Calculations on monoclinic NaLiGe2 (sodium lithium germanide) (space group C2) with PET-OMAD-S (machine-learned potential) yield a G_VRH of 12.13 GPa, a VRH Young's modulus of 32.36 GPa, a ν_VRH of 0.334, a longitudinal acoustic velocity (polycrystalline average) of 3.668 km/s, a transverse elastic wave velocity in the polycrystal of 1.833 km/s and an elastic Debye temperature θ_D of 225.0 K.
Calculations on trigonal GaAl2As2Sb (space group P3m1) with PET-OMAD-S (machine-learned potential) yield a G_VRH of 32.17 GPa, a VRH Young's modulus of 81.63 GPa, an elastic stiffness coefficient c11 of 105.2 GPa, an elastic stiffness coefficient c12 of 36.52 GPa, an elastic stiffness coefficient c13 of 31.32 GPa and an elastic stiffness coefficient c33 of 120.9 GPa.
With PBEsol, we obtain for tetragonal Sn3Si (tin silicide) (space group P-4m2) a G_VRH of 26.84 GPa, a VRH Young's modulus of 68.27 GPa, an elastic stiffness coefficient c11 of 88.37 GPa, an elastic stiffness coefficient c12 of 24.45 GPa, an elastic stiffness coefficient c13 of 36.48 GPa and an elastic stiffness coefficient c33 of 77.24 GPa.
With MACE-MPA-0 (machine-learned potential), we obtain for face-centered cubic nickel a G_VRH of 94.92 GPa, a VRH Young's modulus of 248.4 GPa, an elastic stiffness coefficient c11 of 290.1 GPa, an elastic stiffness coefficient c12 of 179.1 GPa, an elastic stiffness coefficient c44 of 136.0 GPa and a ν_VRH of 0.308. When it is measured, the shear modulus is 77 GPa (annealed), the Young's modulus is 205 GPa (fcc, 288 K), the C11 is 245 GPa (single crystal, 300 K), the C12 is 154.9 GPa (single crystal, 300 K), the C44 is 124 GPa (cubic, single crystal, 298 K, adiabatic) and the Poisson's ratio is 0.31 (fcc, 298 K).
Calculations on Zn4S2SeTe (space group R3m) with Stillinger-Weber (force field) yield a G_VRH of 36.08 GPa, a VRH Young's modulus of 96.43 GPa, an elastic stiffness coefficient c11 of 170.1 GPa, an elastic stiffness coefficient c12 of 82.81 GPa, an elastic stiffness coefficient c13 of 64.42 GPa and an elastic stiffness coefficient c33 of 132.0 GPa.
Calculations on tetragonal TiVCN (space group P4/mmm) with PET-MAD-S 1.6 (machine-learned potential) yield a G_VRH of 148.7 GPa, a VRH Young's modulus of 371.7 GPa, an elastic stiffness coefficient c11 of 448.4 GPa, an elastic stiffness coefficient c12 of 202.6 GPa, an elastic stiffness coefficient c13 of 106.3 GPa and an elastic stiffness coefficient c33 of 506.9 GPa.
With PBE, we obtain for TaNb3Sb4 (space group Pmm2) a G_VRH of 58.94 GPa, a VRH Young's modulus of 153.3 GPa, a ν_VRH of 0.301, a longitudinal acoustic velocity (polycrystalline average) of 4.748 km/s, a transverse elastic wave velocity in the polycrystal of 2.535 km/s and an elastic Debye temperature θ_D of 303.5 K.
Calculations on monoclinic In7P5As2 (space group C2) (ordered C2 structure with 48% unlike-atom pairs) with PET-OMAD-S (machine-learned potential) yield a G_VRH of 29.69 GPa, a VRH Young's modulus of 76.74 GPa, a ν_VRH of 0.292, an empirically predicted hardness H_V of 4.483 GPa, a longitudinal acoustic velocity (polycrystalline average) of 4.489 km/s and a transverse elastic wave velocity in the polycrystal of 2.431 km/s.
Calculations on rhombohedral Ta3V3GaGe (tantalum vanadium gallium germanide) (space group R3) with PET-MAD-S 1.6 (machine-learned potential) yield a G_VRH of 68.54 GPa, a VRH Young's modulus of 180.5 GPa, an elastic stiffness coefficient c11 of 251.6 GPa, an elastic stiffness coefficient c12 of 120.6 GPa, an elastic stiffness coefficient c13 of 120.0 GPa and an elastic stiffness coefficient c33 of 254.4 GPa.
With SevenNet-0 (machine-learned potential), we obtain for SnGeSi2O8 (space group P2/m) a G_VRH of 134.7 GPa, a VRH Young's modulus of 341.5 GPa, a ν_VRH of 0.268, a longitudinal acoustic velocity (polycrystalline average) of 8.839 km/s, a transverse elastic wave velocity in the polycrystal of 4.975 km/s and an elastic Debye temperature θ_D of 776.7 K.
Calculations on zinc-blende gallium phosphide (space group F-43m) with PBE yield a G_VRH of 50.80 GPa, a VRH Young's modulus of 124.9 GPa, an elastic stiffness coefficient c11 of 125.2 GPa, an elastic stiffness coefficient c12 of 52.78 GPa and an elastic stiffness coefficient c44 of 63.72 GPa. In experiments on it, the shear modulus is 56.5 GPa, the Young's modulus is 139 GPa (polycrystal, 298 K), the C11 is 141.2 GPa (single crystal, 300 K), the C12 is 62.53 GPa (single crystal, 300 K) and the C44 is 70.47 GPa (single crystal, 300 K).
With PET-OMat-S (machine-learned potential), we obtain for monoclinic CdMnS2 (cadmium manganese sulfide) (space group Cm) a G_VRH of 15.59 GPa and a VRH Young's modulus of 42.79 GPa.
Calculations on orthorhombic V2WMoSi8 (vanadium tungsten molybdenum silicide) (space group Cmm2) with PET-OMAD-S (machine-learned potential) yield a G_VRH of 149.6 GPa, a VRH Young's modulus of 356.3 GPa, a ν_VRH of 0.191, a longitudinal acoustic velocity (polycrystalline average) of 7.772 km/s, a transverse elastic wave velocity in the polycrystal of 4.804 km/s and an elastic Debye temperature θ_D of 671.8 K.
With PBEsol, we obtain for trigonal Hg2SSe (space group P3m1) (remark: doubtful) a G_VRH of 14.34 GPa, a VRH Young's modulus of 39.57 GPa, an elastic stiffness coefficient c11 of 74.71 GPa, an elastic stiffness coefficient c12 of 48.57 GPa, an elastic stiffness coefficient c13 of 39.73 GPa and an elastic stiffness coefficient c33 of 88.12 GPa.
With PBE, we obtain for cubic BST50 (space group Fm-3m) a G_VRH of 107.6 GPa, a VRH Young's modulus of 265.5 GPa, an elastic stiffness coefficient c11 of 294.8 GPa, an elastic stiffness coefficient c12 of 101.3 GPa and an elastic stiffness coefficient c44 of 115.6 GPa.
Calculations on alpha-chromium with SevenNet-l3i5 (machine-learned potential) yield a G_VRH of 87.71 GPa, a VRH Young's modulus of 236.2 GPa, an elastic stiffness coefficient c11 of 342.7 GPa, an elastic stiffness coefficient c12 of 213.2 GPa, an elastic stiffness coefficient c44 of 107.5 GPa and a ν_VRH of 0.346. Experiment gives it a shear modulus of 115 GPa (bcc, polycrystal), a Young's modulus of 279 GPa (293 K), a C11 of 339.8 GPa (bcc, 298 K), a C12 of 67.8 GPa (single crystal, 293 K), a C44 of 100.8 GPa (bcc, single crystal, 298 K) and a Poisson's ratio of 0.207.
With PET-OMAD-S (machine-learned potential), we obtain for rhombohedral Ge2SnN4 (space group R3m) a G_VRH of 133.8 GPa, a VRH Young's modulus of 328.0 GPa, an elastic stiffness coefficient c11 of 409.4 GPa, an elastic stiffness coefficient c12 of 109.2 GPa, an elastic stiffness coefficient c13 of 83.24 GPa and an elastic stiffness coefficient c33 of 426.2 GPa.
With GFN1-xTB (tight binding), we obtain for Ga4AlN5 (space group Cm) a G_VRH of 53.90 GPa and a VRH Young's modulus of 136.6 GPa.
Calculations on tetragonal NaZnP (sodium zinc phosphide) (space group P4/nmm) with PBE yield a G_VRH of 26.57 GPa, a VRH Young's modulus of 66.62 GPa, an elastic stiffness coefficient c11 of 104.8 GPa, an elastic stiffness coefficient c12 of 9.53 GPa and an elastic stiffness coefficient c13 of 24.03 GPa.
With PET-OMat-S (machine-learned potential), we obtain for trigonal Sn3CGe2 (space group P3m1) a G_VRH of 27.87 GPa, a VRH Young's modulus of 71.09 GPa, an elastic stiffness coefficient c11 of 87.44 GPa, an elastic stiffness coefficient c12 of 35.59 GPa, an elastic stiffness coefficient c13 of 28.91 GPa and an elastic stiffness coefficient c33 of 114.8 GPa.
Calculations on orthorhombic intermetallic Fe3Co2Ni7 (space group Amm2) with MEAM (force field) yield a G_VRH of 90.72 GPa and a VRH Young's modulus of 235.3 GPa.
Calculations on orthorhombic Ir4Ni2Ge3 (iridium nickel germanide) (space group Amm2) with PET-OMat-S (machine-learned potential) yield a G_VRH of 40.65 GPa and a VRH Young's modulus of 114.7 GPa.
With PET-OMat-S (machine-learned potential), we obtain for trigonal Al2MoO6 (aluminum molybdenum oxide) (space group P-31m) a G_VRH of 159.1 GPa, a VRH Young's modulus of 386.9 GPa, an elastic stiffness coefficient c11 of 418.9 GPa, an elastic stiffness coefficient c12 of 130.1 GPa, an elastic stiffness coefficient c13 of 139.8 GPa and an elastic stiffness coefficient c33 of 386.3 GPa.
Calculations on Al2NP (space group P3m1) with PBEsol yield a G_VRH of 55.51 GPa, a VRH Young's modulus of 143.8 GPa, an elastic stiffness coefficient c11 of 185.8 GPa, an elastic stiffness coefficient c12 of 79.23 GPa, an elastic stiffness coefficient c13 of 70.09 GPa and an elastic stiffness coefficient c33 of 248.7 GPa.